Volume: calculated and measured

### tetragonal BiOI
| source | value | notes |
|---|---|---|
| PET-OMAD-S+D3(BJ) (machine-learned potential) | 22.52 Å³/atom | calculated |
| DFT (r2SCAN) | 25.71 Å³/atom | calculated |
| DFT (PBE) | 28.15 Å³/atom | calculated |
| DFT (PBEsol) | 24.54 Å³/atom | calculated |
| DFT (LDA) | 23.34 Å³/atom | calculated |
| SCAN | 25.46 Å³/atom | calculated |
| hybrid DFT (HSE06) | 26.59 Å³/atom | calculated |
| rev-vdW-DF2 | 24.81 Å³/atom | calculated |
| lab | 24.16 Å³/atom | diffraction |
| lab | 24.34 Å³/atom | 295 K, diffraction |

### H6SiC3ONF5 (Pnma)
| source | value | notes |
|---|---|---|
| DFT (r2SCAN) | 11.63 Å³/atom | calculated |
| lab | 11.68 Å³/atom | 150 K, diffraction |

### layered LiCoO2 (R-3m)
| source | value | notes |
|---|---|---|
| hybrid DFT (HSE06) | 7.9 Å³/atom | calculated |
| optB88-vdW | 8.11 Å³/atom | calculated |
| DFT (LDA) | 7.59 Å³/atom | calculated |
| DFT (PBE) | 8.216 Å³/atom | calculated |
| DFT (r2SCAN) | 7.94 Å³/atom | calculated |
| r²SCAN+rVV10 | 7.86 Å³/atom | calculated |
| PBE0 | 7.9 Å³/atom | calculated |
| DFT (PBEsol) | 7.892 Å³/atom | calculated |
| lab | 8.06 Å³/atom | diffraction |

### HfTe6Cl6 (Pbcm)
| source | value | notes |
|---|---|---|
| r²SCAN+rVV10 | 30.26 Å³/atom | calculated |
| lab | 30.30 Å³/atom | diffraction |

### LiNdGeO4 (Pbcn)
| source | value | notes |
|---|---|---|
| hybrid DFT (HSE06) | 11.74 Å³/atom | calculated |
| DFT (r2SCAN) | 11.77 Å³/atom | calculated |
| lab | 11.72 Å³/atom | diffraction |

### Gd3Ga2 (I4/mcm)
| source | value | notes |
|---|---|---|
| DFT (r2SCAN) | 25.9 Å³/atom | calculated |
| lab | 25.62 Å³/atom | diffraction |

### Cs2Na2B10O17 (C2/c)
| source | value | notes |
|---|---|---|
| DFT (r2SCAN) | 12.3 Å³/atom | calculated |
| r²SCAN+rVV10 | 11.94 Å³/atom | calculated |
| lab | 12.22 Å³/atom | diffraction |

### KI (Fm-3m)
| source | value | notes |
|---|---|---|
| DFT (LDA) | 39.61 Å³/atom | calculated |
| DFT (r2SCAN) | 44.6 Å³/atom | calculated |
| hybrid DFT (HSE06) | 45.64 Å³/atom | calculated |
| DFT (PBE) | 46.29 Å³/atom | calculated |
| WC | 43.59 Å³/atom | calculated |
| LAK | 43.89 Å³/atom | calculated |
| revPBE | 50.5 Å³/atom | calculated |
| PBE+SOC | 45.9 Å³/atom | calculated |
| lab | 44.09 Å³/atom | diffraction |
| lab | 43.78 Å³/atom | diffraction |

### Na3AuO2 (P42/mnm)
| source | value | notes |
|---|---|---|
| MACE-MPA-0 (machine-learned potential) | 18.27 Å³/atom | calculated |
| the RPA on the volume (on PBEsol's orbitals) | 17.98 Å³/atom | calculated |
| DFT (PBEsol) | 17.82 Å³/atom | calculated |
| r²SCAN+D3(BJ)-ATM | 17.45 Å³/atom | calculated |
| DFT (r2SCAN) | 17.73 Å³/atom | calculated |
| hybrid DFT (HSE06) | 17.96 Å³/atom | calculated |
| lab | 17.97 Å³/atom | diffraction |

### Ho4Ni10Ga21 (C2/m)
| source | value | notes |
|---|---|---|
| DFT (r2SCAN) | 14.97 Å³/atom | calculated |
| lab | 15.07 Å³/atom | diffraction |

### L21 MnCoGa2
| source | value | notes |
|---|---|---|
| DFT (r2SCAN) | 12.91 Å³/atom | calculated |
| lab | 12.47 Å³/atom | diffraction |

### LaZn4 (Cmcm)
| source | value | notes |
|---|---|---|
| DFT (PBEsol) | 18.77 Å³/atom | calculated |
| PET-OMat-S (machine-learned potential) | 19.89 Å³/atom | calculated |
| MACE-MPA-0 (machine-learned potential) | 20.03 Å³/atom | calculated |
| DFT (r2SCAN) | 19.34 Å³/atom | calculated |
| SOGGA | 18.57 Å³/atom | calculated |
| DFT (PBE) | 19.86 Å³/atom | calculated |
| lab | 20.01 Å³/atom | 296 K, diffraction |